r²SCAN run on C15 Au2Na, neutral Au vacancy (VAu), 24-site supercell finished: average outward breathing displacement of the defect's nearest neighbours = -0.057 Å, maximum host-atom displacement = 0.057 Å
r²SCAN run on LiNbO3 (C2/c), (001) surface, 9.8 Å film finished: E_vac − E_CBM = 3.27 eV [measured: LiNbO3 (R3c): electron affinity 1.5 eV]
r²SCAN run on OsRuB4 (osmium ruthenium boride) (Pmm2, orthorhombic), (110) slab, 4.9 Å slab finished: surface energy = 2.27 J m-2
RPBE+D3 run on As4Te3Se3, two-dimensional (2D) nanosheet (remark: doubtful: it includes the strain energy of another functional's geometry) finished: enthalpy of mixing from the two-dimensional end members As2Se3 and As2Te3 of the same structure type = 4.409 meV per atom
rSCAN run on Heusler TiFe2Sn, Co dopant on a Fe site (CoFe), with 25% cobalt (remark: doubtful: the average over energy may be far from the value at the Fermi level itself, and can even change the other way) finished: spin polarization near the Fermi level = -30.92 %
LDA run on BiSbS3 (R3m, rhombohedral), two-dimensional (2D) nanosheet, thickness 1 layer finished: formation energy from the elements = -0.37 eV/atom
rev-vdW-DF2 run on PbBi2Se4 (lead bismuth selenide) (R-3m, rhombohedral), two-dimensional (2D) nanosheet, 2-layer stack finished: calculated min. direct gap = 0.465 eV [measured: bulk PbBi2Se4 (R-3m): band gap 0.32 eV]
r²SCAN run on HfZr2TiN4 (Pmm2), neutral Zr vacancy (site 1 of 2), 32-atom cell, from the pure elements finished: energy of formation = 4.72 eV
PBE0@PBE run on spinel cadmium gallate finished: calculated bandgap = 4.00 eV [measured: band gap 3.5 eV (powder, diffuse reflectance)]
GGA-PBE run on SnGe2Si2 (R3m, rhombohedral) finished: formation energy from the elements = 0.09 eV/atom
GGA-PBE run on Ir2P (Fm-3m), neutral O interstitial, 24-atom cell, P-rich finished: energy of formation = 1.76 eV
rev-vdW-DF2 run on GeHfCl6 (R-3m, rhombohedral) finished: lattice parameter a = 11.91 Å, c-axis lattice parameter = 6.769 Å, calculated density = 2.780 g/cm^3, mean nearest-neighbor separation = 2.486 Å, average distance d_avg from Ge to the 6 nearest atoms = 2.707 Å
GGA-PBEsol run on TaSiC2 (P3m1), under +1.5% of biaxial strain in the (0001) plane (on the ordered crystal's own axes) finished: mean density of states in a window of roughly ±0.4 eV centred on EF = 0.248 states/eV per atom
GGA-PBEsol run on AlB2N2P (Imm2, orthorhombic), (100) slab, 5.1 Å slab finished: ionization potential (IP) = 5.24 eV
TPSS run on YSc3Al2N6 (yttrium scandium aluminum nitride) (P3m1, trigonal) (remark: doubtful: it includes the strain energy of another functional's geometry) finished: formation energy from the elements = -1.64 eV/atom
GGA-PBE run on Au-Cu-Sn compound AuCuSn2 (P-6m2, hexagonal), (11-20) slab, 4.3 Å slab finished: surface energy = 0.61 J m-2
PBE+D2 run on FeB-type TiSi (Pnma), (100) surface, 9.7 Å film (remark: doubtful: it includes the strain energy of another functional's geometry) finished: surface energy = 2.81 J m-2
GGA-PBEsol run on lithium bromide (I4/mmm, tetragonal), Te dopant on a Br site (TeBr), +2% (001) epitaxial strain, dopant fraction 1/16 finished: net spin magnetic moment per cell = 1 μB, highest spin moment of any atom = 0.374 μB
GGA-PBE run on Ba2ZrHfO6 (barium zirconium hafnium oxide) (P4/mmm, tetragonal), neutral Ba vacancy (VBa), 30-site supercell (remark: doubtful) finished: net spin magnetic moment per cell = 0.258 μB, highest spin moment of any atom = 0.024 μB
LDA run on α-germanium telluride (R3m, rhombohedral), neutral Ge vacancy (VGe), 32-site supercell finished: calculated largest energy gap near the Fermi level = 0.396 eV, calculated ε(lowest unoccupied) − ε(highest occupied) = 0.000 eV [measured: undoped GeTe (R3m): optical gap 0.5 eV]
MACE-MPA-0 (machine-learned potential) run on Cd2ZnHgSSe3 (Pm, monoclinic) finished: B0 = 45 GPa
HSE06@PBE run on MoSeTe (P-3m1, trigonal), two-dimensional (2D) nanosheet, 4-layer stack finished: ionization potential (IP) = 5.05 eV
GGA-PBEsol run on rock-salt scandium nitride, neutral N self-interstitial (N_i), 54-site supercell finished: mean density of states in a window of roughly ±0.4 eV centred on EF = 0.086 states/eV per atom
vdW-DF-cx run on delafossite silver indium oxide (R-3m, rhombohedral), (11-20) slab, 6.6 Å slab finished: ionization potential (IP) = 5.22 eV